First-principles data

compound; space group; system; method; remark; result; experimental value
TlMgScCl₆ (thallium magnesium scandium chloride); P312, no. 149; -; vdW-DF2; -; incompressibility 21 GPa; -
K-Li-Be-Bi compound KLiBe₂Bi₂; P3̄m1, no. 164; -; mBEEF; -; average volume per atom 23.3 Å3/atom; -
Ti2GaGe3; Amm2; +1.6% biaxial strain in the (001) plane; DFT-PBEsol; -; average volume per atom 15.9 Å3/atom; -
MgNi; P4/mmm; -; DFT-HSE06; -; minimum optical phonon frequency ω_min at the Γ point (imaginary modes negative) 270.1 1/cm; -
ZrSnSe₃Te; P3m1, no. 156; constrained to the ZrTiSe₃Te lattice; r2SCAN+rVV10; -; density of states within about 0.2 eV of the Fermi energy 0.221 states/eV per atom; -
Cu₃AsS₄; P4̄3m, no. 215; -; r2SCAN+D4; -; E_f -0.33 eV atom⁻¹; Cu3AsS4 (enargite, Pmn21): formation enthalpy -179 kJ/mol, or -0.2319 eV/atom (298.15 K)
boron monosulfide; P3̄m1, no. 164; constrained to the BSe lattice; HSE06+D3; without LO-TO splitting; ω_max(Γ) 1041 1/cm; unstrained BS (rhombohedral, gamma-GaS type, R-3m): highest zone-centre phonon 1047 cm⁻¹ (powder, 300 K, Raman spectroscopy)
Mn-Cu-Ga compound MnCu₂Ga; Fm3̄m, no. 225; -; HSEsol; without LO-TO splitting; ω_max(Γ) 227 1/cm; -
CdPb₃Se₂STe; Cm, no. 8; -; DFT-HSE06; -; calculated direct band gap 2.057 eV; -
CsIn₄Br₅ (cesium indium bromide); I4/m, no. 87; -; LAK; -; electron effective mass m* 0.59 m_e; -
Mo-Al-Rh compound Mo₂AlRh; Cmmm, no. 65; -; DFT-PBEsol; -; average volume per atom 14.5 Å3/atom; -
PbSnS2; R-3m; +1.5% biaxial strain in the (0001) plane, other dimensions held; DFT-HSE06; doubtful; calculated direct band gap 0.444 eV; -
TiCuZnGe; Pmmm; -; DFT-HSE06; -; "polycrystalline transverse sound velocity 3.162 km/s; Debye temperature from elastic constants 431.0 K"; -
NaLuPoTe; P3m1; 3 + 3 superlattice; DFT-PBEsol; -; electron effective mass m* 0.44 m_e; -
TaTiSi2C4; P3m1; -; MS-PBEl; -; density of states within about 0.2 eV of the Fermi energy 0.280 states/eV per atom; -
IrCo3Al4; P4/mmm; -; DFT-PBEsol; -; average volume per atom 11.8 Å3/atom; -
InGa₃P₃Sb; Pm, no. 6; -; BEEF-vdW; without LO-TO splitting; ω_max(Γ) 327 1/cm; -
Ti-Pt-Zn compound TiPtZn; P3̄m1, no. 164; -; PBEsol+SOC; doubtful: it includes the strain energy of another functional's geometry; E_f -0.69 eV atom⁻¹; -
Ba-Li-Zn compound Ba₄LiZn; P4/mmm, no. 123; -; DFT-r2SCAN; -; "theoretical density 3.656 g/cm^3; average nearest-neighbor distance ⟨dNN⟩ 3.655 angstrom; a-axis lattice constant 4.241 angstrom; c 15.69 angstrom; ⟨dNN⟩ (Li site, 8-fold coordination) 3.770 angstrom"; -
Hf₂ZrS₂Se₄; C2/m, no. 12; -; rVV10; -; incompressibility 36 GPa; -
In₂Ga₂N₃As; Pmm2, no. 25; under biaxial strain of +1.2% in the (010) plane; GFN1-xTB (tight binding); -; minimum optical phonon frequency ω_min at the Γ point (imaginary modes negative) 17.52 1/cm; -
Sc-Pd-Zn compound Sc₃Pd₂Zn₃; P6̄2m, no. 189; -; DFT-PBEsol; -; E_f -0.58 eV atom⁻¹; -
In2GaAlSb4; P-4m2; -; PET-OMAD-S (machine-learned potential); -; E_f -0.09 eV atom⁻¹; -
In4Al2AsP5; P3m1; -; DFT-PBEsol; -; minimum optical phonon frequency ω_min at the Γ point (imaginary modes negative) 33.68 1/cm; -
ordered Cd₀.₅Hg₀.₅Se; Cm, no. 8; under biaxial strain of -0.75% in the (001) plane; DFT-r2SCAN; -; "a-axis lattice constant 15.97 angstrom; b-axis length 4.328 angstrom; c 7.567 angstrom; theoretical density 6.729 g/cm^3; average nearest-neighbor distance ⟨dNN⟩ 2.656 angstrom; shortest Cd–neighbor distance in the first coordination shell 2.650 angstrom"; -
Ba-Ca-La compound Ba₁₀CaLa; I4/mmm, no. 139; under biaxial strain of -1% in the (100) plane; DFT-r2SCAN; -; average volume per atom 58.9 Å3/atom; -
CaBr₃ (calcium bromide); P1̄, no. 2; -; GW (G0W0 from r2SCAN); -; calculated direct band gap 4.252 eV; -
W-Co-Cu compound W₂CoCu; Pmm2, no. 25; -; PET-OMat-S (machine-learned potential); -; minimum optical phonon frequency ω_min at the Γ point (imaginary modes negative) 54.64 1/cm; -
Nb-Rh-Zn-Hg compound Nb₂Rh₄ZnHg; Cmmm, no. 65; -; DFT-HSE06; -; "density of states within about 0.4 eV of the Fermi energy 0.318 states/eV per atom; ω_max(Γ) of the simulation cell 234.9 1/cm"; -
SrAu₂Si₂ (strontium gold silicide); I4/mmm, no. 139; constrained to the LaAu₂Si₂ lattice; optPBE-vdW; -; minimum optical phonon frequency ω_min at the Γ point (imaginary modes negative) 47.02 1/cm; -
YLi₅F₈ (yttrium lithium fluoride); I4̄m2, no. 119; constrained to the LaLi₅F₈ lattice; SevenNet-l3i5 (machine-learned potential); -; minimum optical phonon frequency ω_min at the Γ point (imaginary modes negative) -79.82 1/cm; -
Hf-Pt-Pd compound HfPtPd₂; I4/mmm, no. 139; -; DFT-PBEsol; -; average volume per atom 15.7 Å3/atom; -